Crystal	Space group	System	observed	Functional	Remark	Result
Cr<sub>4</sub>CdSe<sub>8</sub>	F-43m	-	-	r2SCAN meta-GGA	-	electrons per atom (filled shells, Cd 4d) 10; band centre from the Fermi level (filled shells, Cd 4d) -8.45 eV; electrons per atom (filled shells, Cr 3d) 4.7; band centre from the Fermi level (filled shells, Cr 3d) -2.06 eV; electrons per atom (filled shells, Se 4p) 4.6; band centre from the Fermi level (filled shells, Se 4p) -2.64 eV
Li<sub>2</sub>NaAsSe<sub>4</sub>	I-42m	-	-	r2SCAN+rVV10	-	mean Bader charge (Na) 0.88 e; mean Bader charge (Li) 0.88 e; mean Bader charge (As) 0.68 e; mean Bader charge (Se) -0.83 e
La<sub>4</sub>SbP<sub>2</sub>O	Cmcm	-	-	r2SCAN+rVV10	-	electrons per atom (filled shells, La 5d) 1.8; band centre from the Fermi level (filled shells, La 5d) -3.01 eV; electrons per atom (filled shells, La 4f) 0.2; band centre from the Fermi level (filled shells, La 4f) -2.53 eV; electrons per atom (filled shells, Sb 5s) 1.5; band centre from the Fermi level (filled shells, Sb 5s) -8.96 eV
VMgLiF<sub>6</sub>	P4<sub>2</sub>nm	-	-	r2SCAN+U	-	mean spins with what they induce (V) 2 μB
ScY<sub>2</sub>K<sub>3</sub>Se<sub>6</sub>	C2/m	-	-	r2SCAN+rVV10	-	mean Bader charge (K) 0.79 e; mean Bader charge (Y) 1.97 e; mean Bader charge (Sc) 1.84 e; mean Bader charge (Se) -1.36 e
Au<sub>8</sub>Ag<sub>2</sub>Ca	C2/m	-	-	r2SCAN meta-GGA	-	energy of formation -0.24 eV per atom
BiSb<sub>3</sub>Te<sub>6</sub>	Cm	-	BiSb3Te6 (alloy, R-3m): band gap 0.17 eV (FTIR absorption edge)	GW (G₀W₀@r2SCAN)	-	theoretical band gap 0.54 eV
Al<sub>3</sub>Na<sub>4</sub>Si<sub>9</sub>O<sub>24</sub>Cl	P1	-	-	r2SCAN meta-GGA	-	nearest neighbours (Si–O) 1.60 Å; nearest neighbours (Al–O) 1.72 Å; nearest neighbours (Na–O) 2.35 Å; nearest neighbours (Na–Cl) 2.87 Å
InFe<sub>2</sub>Ba<sub>3</sub>O<sub>9</sub>	P-3m1	-	-	r2SCAN+U	-	nearest neighbours (Fe–O) 1.90 Å; nearest neighbours (In–O) 2.14 Å; nearest neighbours (Ba–O) 2.82 Å
Ba2Cu2Sn	C2/c	-	-	r2SCAN meta-GGA	-	colour CIELAB (L*) 76; colour CIELAB (a*) 3; colour CIELAB (b*) 8; colour CIELAB (C*) 9
NaCsSiF<sub>6</sub>	P312	-	-	r2SCAN + SOC	-	valence spin splitting 0.00 meV; conduction spin splitting 0.00 meV
CaScSi2	Amm2	-	-	r2SCAN meta-GGA	-	bulk modulus 75 GPa
CeLi<sub>2</sub>Cs<sub>2</sub>Se<sub>4</sub>	C2/m	-	-	r2SCAN+rVV10	-	electron density of states mass 29 m_e; effective density of conduction states at 300 K 3.9e+21 per cm³; distance to the next conduction band 0.00 eV; hole mass 1.3 m_e; hole density of states mass 1.3 m_e; effective density of valence states at 300 K 3.9e+19 per cm³
NiCu<sub>4</sub>Si<sub>2</sub>S<sub>7</sub>	P1	-	-	r2SCAN meta-GGA	-	electron density of states mass 9.6 m_e; effective density of conduction states at 300 K 7.5e+20 per cm³; distance to the next conduction band of its spin 0.18 eV; hole mass 0.77 m_e; hole density of states mass 1.2 m_e; effective density of valence states at 300 K 3.3e+19 per cm³
RhNi<sub>4</sub>Y	Cmmm	-	-	r2SCAN meta-GGA	metallic, and in good metals electrons carry most of the heat	bulk over shear modulus 2.17; longitudinal sound speed 5.63 km/s; transverse sound speed 3.01 km/s; mean sound speed 3.36 km/s; Debye temperature 416 K; minimum lattice thermal conductivity 1.1 W/(m K)
NaSbF<sub>4</sub>	P2<sub>1</sub>/c	-	-	r2SCAN+rVV10	-	bulk over shear modulus 2.07; longitudinal sound speed 2.89 km/s; transverse sound speed 1.57 km/s; mean sound speed 1.75 km/s; Debye temperature 213 K; minimum lattice thermal conductivity 0.56 W/(m K)
ZnNi<sub>5</sub>Sc<sub>6</sub>	Cmmm	-	-	r2SCAN meta-GGA	-	field gradient Vzz (Zn) -0.56 ×10²¹ V/m²; field gradient's asymmetry (Zn) 0.34; quadrupole coupling size (Zn) 1.66 MHz; highest NQR line (Zn) 0.488 MHz
BaSrIn	I4mm	-	-	r2SCAN meta-GGA	-	energy of formation -0.40 eV per atom
CeSbOS<sub>2</sub>	P2<sub>1</sub>/m	-	-	HSE06 hybrid DFT	-	sizes of the largest moments within atomic spheres (Ce) 0.89 μB
IrGd<sub>6</sub>Cl<sub>11</sub>	C2/m	193Ir Mössbauer parameters	-	r2SCAN+rVV10	-	isomer shift against Ir metal (Ir) 3.28 mm/s
RbErCdBr6	P-31c	-	-	r2SCAN+rVV10 shifted to the HSE06 gap	-	refractive index at 589 nm (across c) 1.83; refractive index at 589 nm (along c) 1.81
ZrBaAs<sub>2</sub>	R-3m	-	-	r2SCAN+rVV10	-	bulk modulus 70 GPa
CdCs<sub>2</sub>Br<sub>3</sub>Cl	Immm	-	-	r2SCAN+rVV10	-	distance to the next valence band 0.05 eV
C24H16N8O12	P-1	-	-	r2SCAN+rVV10	-	nearest neighbours (C–C) 1.38 Å
AlMg<sub>3</sub>Ca<sub>2</sub>	R-3m	-	-	r2SCAN meta-GGA	-	width of hyperbolic range 0.00 eV; mean interband ε2 from 800 to 2500 nm 40
Mg<sub>9</sub>LaSr<sub>2</sub>	R-3m	-	-	r2SCAN meta-GGA	-	colour CIELAB (L*) 82; colour CIELAB (a*) 5; colour CIELAB (b*) 0.00; colour CIELAB (C*) 5
PdYLa	P2<sub>1</sub>/c	-	-	r2SCAN meta-GGA	-	permittivity at 633 nm (ε1) -8.2; permittivity at 633 nm (ε2) 16
Tl2Ac2PaS6	C2/m	-	-	r2SCAN+rVV10 shifted to the HSE06 gap	-	theoretical onset above band gap 0.06 eV; onset of direct absorption at 10 per μm 4.77 eV; direct absorption at 589 nm 0.00 per μm; efficiency of an ideal solar cell 0.5 μm thick by direct absorption 13.5 %
HgLiBr<sub>3</sub>	Cmc2<sub>1</sub>	-	-	r2SCAN+rVV10	-	mean Bader basin volume (Li) 4.0 Å³; mean Bader basin volume (Hg) 24.2 Å³; mean Bader basin volume (Br) 36.1 Å³
AuRh<sub>5</sub>Ti<sub>2</sub>	Pbam	-	-	r2SCAN meta-GGA	-	interband ε2 (3 eV) 29; interband ε2 (5 eV) 6.5
CrTl<sub>2</sub>RbCl<sub>6</sub>	P2<sub>1</sub>/c	-	-	r2SCAN+U+rVV10	-	mean electron mass 4.10 electron masses
TlPdPuS3	Cmcm	-	-	r2SCAN meta-GGA	-	states at Fermi level with spin-orbit coupling 0.28 per eV per atom